First-principles data

When a neutral Se vacancy (next to 2 Ga) in LaGaSe2 (space group Pm) (24-atom cell) is calculated with HSEsol, the calculated largest energy gap near the Fermi level is 0.637 eV and the calculated HOMO-LUMO energy gap ΔEHL is 0.637 eV.
We ran optB86b-vdW on a (001) film of AuSn4 (about 10 Å thick, with In for the outermost Sn) and found that its density of states within about 0.2 eV of the Fermi energy is 0.531 states/eV per atom.
When V substituting for Co in CoPt3 (space group Pm-3m) (1 in 8) is calculated with HSE06 (remark: doubtful), the substitutional energy is -1.25 eV.
When the (001) facet of alpha-Sr2VO4 (space group I4/mmm, tetragonal) (t_film = 18.9 Å) is calculated with r2SCAN, the calculated band-gap energy is 0.00 eV. In the lab, Sr2VO4 (I4/mmm) shows a band gap of 0.2 eV (film, optical conductivity).
We ran HSE06 on In incorporated on the Sn sublattice (InSn) (site 2 of 2) in Pb3Sn3Se2Te4 (space group C2/m, monoclinic) (In doping level: 11.1%) (remark: doubtful: the cells may differ in a second way, such as a distortion that only some of them made, so their differences needn't come from the stated change) and found that its calculated largest energy gap near the Fermi level is 0.257 eV.
We ran PBEsol on neutral Cu in an interstitial position (Cu_{i}) in SnGe4O9 (space group C2, monoclinic) (28-atom supercell) and found that its calculated largest energy gap near the Fermi level is 1.482 eV and its calculated HOMO-LUMO energy gap ΔEHL is 0.042 eV.
We ran PBEsol on the (100) facet of Fe8Co2Si (space group C2/m, monoclinic) (t_film = 6.9 Å) and found that its density of states within about 0.2 eV of the Fermi energy is 0.980 states/eV per atom, its spin polarisation in the vicinity of the Fermi level is -32.56 % and its largest single-site spin moment (m_max) is 2.732 μB.
We ran LDA on the (100) surface of Ga2STe2 (space group Imm2) (10.3 Å film) and found that its E_vac − E_CBM is 4.01 eV.
We ran r2SCAN on Ba2SnP2 (space group P21/c) and found that its cell volume per atom is 32.1 Å^3/atom.
We ran PBEsol on the (010) facet of Ca2CrNbO6 (space group P2_1/c, monoclinic) (t_film = 5.5 Å) (remark: not the ground state) and found that its net magnetization is 0.30 μB/atom.
We ran LDA on the (100) surface of LaCuNiGe2 (space group P4/nmm) (6.3 Å film) (remark: doubtful: it includes the strain energy of another functional's geometry) and found that its surface energy is 1.54 J/m².
We ran MS1 on a neutral missing Pt atom (VPt) in BaRhPtIn2 (space group P4/nmm, tetragonal) (30 atoms per supercell, pure elements as reference) (remark: doubtful: it includes the strain energy of another functional's geometry) and found that its formation enthalpy is 1.57 eV.
We ran r2SCAN on Bi incorporated on the Nb sublattice (BiNb) (site 1 of 2) in Ta3Nb4N7 (space group I4/mmm, tetragonal) (Bi doping level: 25%) and found that its average bond length at the dopant site (6 nearest neighbors) is 2.824 angstrom and its ΔV_atom/V_atom is 13.39 %.
We ran r2SCAN on a sheet of ordered Hf0.4Zr0.6Se0.8Te1.2 (space group Cm, monoclinic) (1-layer) (remark: doubtful: it includes the strain energy of another functional's geometry) and found that its formation energy from the elements is -1.22 eV atom⁻¹.
When Au incorporated on the In sublattice (AuIn) in rhombohedral In2O3 (Au doping level: 6.25%) is calculated with HSE06, the calculated largest energy gap near the Fermi level is 1.612 eV, the calculated HOMO-LUMO energy gap ΔEHL is 1.612 eV, the net spin magnetic moment per cell is 2 μB and the largest single-site spin moment (m_max) is 0.943 μB. When undoped In2O3 (corundum (α), R-3c) is measured, the optical gap is 3.7 eV.
We ran r2SCAN on the (110) facet of SrMgLaIn (space group P4mm, tetragonal) (t_film = 8.4 Å) and found that its density of states within about 0.2 eV of the Fermi energy is 0.812 states/eV per atom.
We ran HSE06 on the (101) facet of Ti4VGe3 (space group I4/mcm, tetragonal) (t_film = 8.8 Å) (remark: doubtful: it includes the strain energy of another functional's geometry) and found that its surface energy is 2.06 J/m².
When the (101) facet of Ag2Cu5 (space group I4/mmm, tetragonal) (t_film = 8.2 Å) is calculated with PBEsol, the surface energy is 1.62 J/m².
We ran HSE06 on SrCaScAgTe4 (space group P2/m, monoclinic) and found that its calculated band-gap energy is 1.06 eV.
When the (110) facet of NiAu4 (space group I4/m, tetragonal) (t_film = 8.9 Å) is calculated with r2SCAN, the mean nearest-neighbor separation is 2.674 angstrom, the geometric slab thickness excluding atomic radii is 7.698 angstrom and the minimum atomic pair distance r_min is 2.625 angstrom.
When a neutral O vacancy (site 4 of 4) in O2I (space group P21/c) (24-atom cell, O-rich) is calculated with HSE06+D3(BJ) (remark: doubtful: it includes the strain energy of another functional's geometry), the formation enthalpy is 1.10 eV.
When the (001) facet of LiCaSb (space group Pnma, orthorhombic) (t_film = 16.4 Å) is calculated with PBEsol, the mean nearest-neighbor separation is 2.873 angstrom, the geometric slab thickness excluding atomic radii is 15.11 angstrom and the minimum atomic pair distance r_min is 2.713 angstrom.
When the (10-10) facet of MnNi3Ga2 (space group P-3m1, trigonal) (t_film = 7.0 Å) is calculated with HSE06 (remark: doubtful: the cells may be in different spin or electronic states, so their differences needn't come from the stated change), the electron work function is 4.46 eV.
We ran HSEsol on Cu incorporated on the Pd sublattice (CuPd) (next to 2 Au and 10 Pd) in Pd7Au (space group Fm-3m, cubic) (substitution level 1/28) and found that its density of states within about 0.4 eV of the Fermi energy is 1.054 states/eV per atom.